Calculated properties

- tungsten molybdenum vanadium sulfide W₂MoVS₈ (space group Pmm2, orthorhombic), +0.75% biaxial strain in the (010) plane: r²SCAN electronic density of states near the Fermi level (within about 0.4 eV) 0.221 states/eV per atom
- SnPb2Sb2Te6 (space group R3m): r²SCAN (remark: doubtful: it includes the strain energy of another functional's geometry) ΔHf -0.25 eV/atom
- PtVSe₂Te₂ (space group P2/m, monoclinic): r2SCAN+rVV10 electronic density of states near the Fermi level (within about 0.2 eV) 0.487 states/eV per atom, spin polarisation in the vicinity of the Fermi level 29.97 %, largest local magnetic moment (spin contribution) 1.763 μB
- cubic CaZrO3 (space group Pm-3m): WC calculated electronic band gap 3.20 eV
- cubic barium yttrium tantalate: HSE06@PBE calculated electronic band gap 5.16 eV; vs expt.: band gap 4.6 eV (powder, diffuse reflectance)
- iridium cobalt nickel silicide IrCoNi₂Si₄ (space group Pm, monoclinic): r²SCAN electronic density of states near the Fermi level (within about 0.2 eV) 0.332 states/eV per atom
- nickel lead sulfide Ni₃Pb₂S₂ (space group R3̄m, rhombohedral): PET-OMat-S (machine-learned potential) atomic volume 18.2 Å³/atom; vs expt.: volume 17.51 Å³/atom (diffraction)
- scandium niobate (ScNbO₄) (space group P4̄m2, tetragonal), on the lattice of YNbO4: GGA-PBE calculated minimum direct band gap 2.076 eV; vs expt.: unstrained ScNbO4 (monoclinic wolframite-type, P2/c): band gap 4.8 eV (powder, UV-vis diffuse reflectance)
- cadmium copper oxide CdCuO₂ (space group R3m, rhombohedral): optB86b-vdW atomic volume 13.8 Å³/atom
- Cu₃CdS₂Se₂ (space group P3m1, trigonal): GGA-PBE ΔHf -0.23 eV/atom
- LuTlTe2 (space group I4/mcm): GGA-PBEsol electron effective mass 0.25 m0
- Mg₂HgSeTe₂ (space group P3m1, trigonal), +2.4% biaxial strain in the (0001) plane: GGA-PBEsol (remark: without LO-TO splitting) maximum zone-center phonon frequency (no LO-TO splitting) 279 cm⁻¹
- Ga₃PAs₂ (space group Cm, monoclinic), -1.2% uniaxial strain along [001]: GGA-PBE electron effective mass 0.05 m0
- Ba3Ti2SnO9 (space group Pmm2): revTPSS electron effective mass 1.39 m0
- 2H β-gallium selenide: PBE+D3(BJ) elastic stiffness c33 37.40 GPa, elastic stiffness c44 8.99 GPa, Voigt-Reuss-Hill Poisson ratio ν_VRH 0.247
- V₂Mo₂S₇Se (space group Pm, monoclinic), -3% uniaxial strain along [001]: PBE+D3(BJ) magnetization M 0.11 μB per atom
- BiSbS₃, nanosheet, on the lattice of BiSbSe3: PBE0@PBE (remark: doubtful) electron affinity 5.32 eV
- MnCaC₂O₆ (space group R3̄, rhombohedral): B3LYP magnetization M 0.50 μB per atom
- Sr2Hf2Pb2Bi (space group Cc): GGA-PBE d_min(Bi–first shell) 3.024 Å, maximum distance from Bi to its first-shell neighbors 3.402 Å
- Hf-Zn compound Hf₃Zn (space group Pmm2, orthorhombic): GGA-PBE atomic volume 20.7 Å³/atom
- molybdenum iridium silicide MoIrSi (space group F4̄3m, cubic): r²SCAN electronic density of states near the Fermi level (within about 0.2 eV) 0.718 states/eV per atom, mean Fermi speed 3.925 10⁵ m/s
- η-Fe₅Si₃, -1.2% biaxial strain in the (0001) plane: r²SCAN magnetization M 1.08 μB per atom; vs expt.: unstrained Fe5Si3 (D8_8 (Mn5Si3 type), P63/mcm): saturation moment per atom 0.606 μB (0 K)
- Ru-Co-Pd-Ni compound Ru₂Co₂PdNi₃ (space group Pmm2, orthorhombic), on the lattice of Fe2Co2PdNi3: GGA-PBEsol electronic density of states near the Fermi level (within about 0.2 eV) 1.574 states/eV per atom, spin polarisation in the vicinity of the Fermi level -11.54 %, largest local magnetic moment (spin contribution) 1.178 μB
- WC-type NbN (space group P-6m2), -2.4% biaxial strain in the (10-10) plane: GGA-PBEsol atomic volume 10.3 Å³/atom; vs expt.: unstrained NbN (P-6m2): volume 10.44 Å³/atom (diffraction)
- LaAlO3 (space group Pm-3m), on the lattice of LaMnO3: GGA-PBE mean distance to the closest neighbouring atom 2.118 Å, average Al-site bond length (6 nearest neighbors) 1.956 Å
- lithium copper niobium oxide Li₂CuNbO₄ (space group P6̄m2, hexagonal): MACE-MPA-0 (machine-learned potential) atomic volume 11.8 Å³/atom
- Ba3TaTi2O9 (space group P4/mmm), -1.5% uniaxial strain along [100]: SevenNet-l3i5 (machine-learned potential) atomic volume 13.5 Å³/atom
- Co3PdNi3 (space group R3): GGA-PBEsol cell parameter a 6.609 Å, unit-cell edge length c 6.132 Å, mass density 9.864 g/cm3, mean distance to the closest neighbouring atom 2.432 Å
- cubic silver oxide (space group Pn3̄m, cubic): r²SCAN calculated minimum direct band gap 0.238 eV; vs expt.: band gap 1.2 eV (300 K)
- EuRhGa (space group Pnma): PBE+U largest local magnetic moment (spin contribution) 6.730 μB
- Tb-Fe-Zn compound Tb₂Fe₅Zn₂ (space group R3̄m, rhombohedral): GGA-PBE ΔHf -0.10 eV/atom
- SrZrO3 (space group Pnma), +0.75% biaxial strain in the (001) plane: GGA-PBEsol cell parameter a 5.859 Å, lattice constant b 8.224 Å, unit-cell edge length c 5.723 Å, mass density 5.464 g/cm3, mean distance to the closest neighbouring atom 2.178 Å, d_min(O–first shell) 2.094 Å; vs expt.: SrZrO3 (perovskite, Pnma): a = 4.1 Å (on the paper's own axes); unstrained SrZrO3 (Pnma): density 5.48 g/cm³